r²SCAN run on GdVO₄ (I4₁/amd) finished: volume = 13.8 A^3/atom [experiment: volume 13.63 Å³/atom (diffraction)]
r2SCAN+rVV10 run on Sn₀.₄₈₅Zr₀.₅₁₅Se₂ (P-3m1), random solid solution finished: volume = 26.2 A^3/atom
r²SCAN run on Pd4S0.5Se0.5 (P-421c), random alloy finished: volume = 15.4 A^3/atom
r2SCAN+U run on LaV₀.₂₅Rh₀.₇₅O₃ (Pnma), random solid solution finished: volume = 12.4 A^3/atom